First-principles data

orthorhombic SrMgHfTiO6 [#47] / PBE / average volume per atom: 12.8 Å³/atom
cubic perovskite BaTiO3, +0.75% biaxial strain parallel to (001) / PBEsol / average volume per atom: 12.8 Å³/atom [expt.: unstrained BaTiO3 (Pm-3m): volume 13.61 Å³/atom (diffraction)]
tetragonal CsKAgGaCl6 [#131] / PET-OMat-S (machine-learned potential) / average volume per atom: 28.1 Å³/atom
tetragonal thallium iron tin oxide (TlFeSn2O6) [#99] / PBE+U / average volume per atom: 14.9 Å³/atom